Computed values

Sc8Fe3RuPd4 (space group I4/mmm) (at 6 GPa) was studied in TM, where its DOS within ~0.4 eV of EF equals 0.364 states/eV per atom.
rhombohedral ordered In0.5Ga0.5Se (space group R-3m) was studied in GGA-PBEsol, where its V/N equals 22.3 Å3/atom.
Within PBEsol+DMFT, tetragonal PdCo4 (space group I4/m) is found to have a maximum long-time d-shell magnetic moment in the paramagnetic phase of 0.962 μ_B, a largest equal-time local magnetic moment of any d shell of 1.676 μ_B and an effective mass enhancement of 2.558.
Within HSE, rhombohedral Sn3CuAu2 (space group R-3c) is found to have a V/N of 21.7 Å3/atom.
orthorhombic HfSnS2Te2 (space group Imma) (+2.4% (001) biaxial strain, out-of-plane dimension fixed) was studied in r²SCAN, where its nearest-neighbor distance averaged over all atoms equals 2.668 Å, its d_min(Te–first shell) equals 2.899 Å and its maximum first-shell Te–neighbour separation r_max equals 2.940 Å.
Within MACE-MPA-0 (machine-learned potential), tetragonal CsFeSb (space group P4/nmm) (at p = 2 GPa) is found to have a V/N of 28.7 Å3/atom.
Within GGA-PBEsol, H3GaNF3 (space group Aem2) (+2.25% biaxial strain in the (010) plane, other dimensions held) is found to have an electron effective mass m* of 0.55 m_e.
Within GGA-PBEsol, cubic WC (space group Fm-3m) (lattice parameters set to TaC values) is found to have a nearest-neighbor distance averaged over all atoms of 2.222 Å and a mean distance d_avg of the 6 nearest atoms from the W site of 2.222 Å.
rhombohedral K5H4Br (space group R-3m) was studied in vdW-DF3-opt2, where its enthalpy of formation equals -0.61 eV per atom.
Within r2SCAN+D4, CO2-III (space group Cmce) (at 2 GPa) is found to have an orientationally averaged effective hole mass (harmonic average) of 2.330 m_e.
Ca3YNP2 (space group Immm) (-1.5% uniaxial strain along [001]) was studied in r²SCAN, where its maximum first-shell N–neighbour separation r_max equals 2.515 Å and its average lateral strain equals 0.259 %.
orthorhombic PdZn4 (space group Immm) (lattice parameters set to PdCu4 values) was studied in r²SCAN, where its nearest-neighbor distance averaged over all atoms equals 2.552 Å and its mean distance d_avg of the 12 nearest atoms from the Zn site equals 2.586 Å.
Within vdW-DF-C09, cubic HfCu4Zn (space group F-43m) is found to have a V/N of 13.1 Å3/atom.
cubic Rb2PdH6 (space group Fm-3m) ((001) plane strained biaxially by +1%) was studied in GGA-PBEsol (remark: doubtful), where its orientationally averaged effective hole mass (harmonic average) equals 2.188 m_e.
orthorhombic LaFeO3 (space group Imma) was studied in r²SCAN, where its DOS within ~0.2 eV of EF equals 0.173 states/eV per atom, its degree of spin polarisation around EF equals -21.05 % and its largest atomic spin magnetic moment equals 4.032 μ_B. As measured, LaFeO3 (orthorhombic perovskite, Pnma) has an ordered moment of 4.6 μB (for Fe).
Within PET-OMat-S+D3(BJ) (machine-learned potential), monoclinic XeC2O4F2 (space group C2/m) (at p = 1.5 GPa) is found to have a frequency of the lowest Γ-point optical mode (negative values denote imaginary frequencies) of 73.94 cm⁻¹.
monoclinic C2H8N2 (space group P21/c) was studied in HSE06+D3, where its calculated bandgap equals 5.78 eV.
B6NP4As (space group P3m1) was studied in PET-MAD-S 1.6 (machine-learned potential), where its bulk elastic modulus equals 172 GPa.
Within SCAN, cubic NbAg7 (space group Fm-3m) (remark: doubtful: it includes the strain energy of another functional's geometry) is found to have an enthalpy of formation of 0.34 eV per atom.
cubic ordered Hg0.75Cd0.25S (space group P-43m) was studied in GGA-PBEsol (remark: doubtful: two programs disagree under PBEsol), where its enthalpy of formation equals -0.28 eV per atom.
Within M06-2X, trigonal In7GaN5As3 (space group P3m1) is found to have a calculated bandgap of 1.01 eV.
Within DD-RSH-CAM, Cd2AlIn3Se8 (space group R-3m) is found to have a calculated Eg^dir of 1.602 eV.
Within r²SCAN, trigonal Cs2PdTeO6 (space group P-3m1) is found to have a second-order elastic constant C33 of 242.8 GPa, a second-order elastic constant C44 of 3.30 GPa and a Poisson's ratio (Voigt–Reuss–Hill average) of 0.326.
Within r2SCAN+D3(BJ), triclinic C6H8Cl4Hg2N2 (space group P-1) is found to have an a-axis length of 3.875 Å, a b lattice parameter of 8.043 Å, a lattice parameter c of 9.981 Å, a volumetric mass density of 3.577 g/cc and a nearest-neighbor distance averaged over all atoms of 1.483 Å.
Within HSE06+D3, COTe (space group R3m) is found to have a V/N of 30.2 Å3/atom.
MgGe2O5 (space group P-1) was studied in GW (G0W0 from HSE06), where its calculated bandgap equals 5.74 eV.
ZnMn2TiO6 (space group R3) (-0.75% biaxial strain in the (0001) plane) was studied in r2SCAN+rVV10 (remark: doubtful), where its orientationally averaged effective hole mass (harmonic average) equals 2.371 m_e.
tetragonal AgCu2GaTe4 (space group I-42m) ((001) plane strained biaxially by +2%) was studied in DFT-LDA, where its DOS within ~0.2 eV of EF equals 0.596 states/eV per atom.
Within PBEsol+DMFT, SnZrTi2O8 (space group P422) is found to have a maximum long-time d-shell magnetic moment in the paramagnetic phase of 0.000 μ_B and a largest equal-time local magnetic moment of any d shell of 1.171 μ_B.
tetragonal La2YScGa4 (space group P4/mmm) was studied in GGA-PBEsol, where its V/N equals 22.7 Å3/atom.
Within r²SCAN, monoclinic AuBi2S3F (space group P21/m) (remark: doubtful: the gap is so narrow that the bands may be crossed or inverted) is found to have a calculated bandgap of 0.14 eV.
Within r²SCAN, tetragonal MgSc2Ir (space group P4/mmm) is found to have a V/N of 20.5 Å3/atom.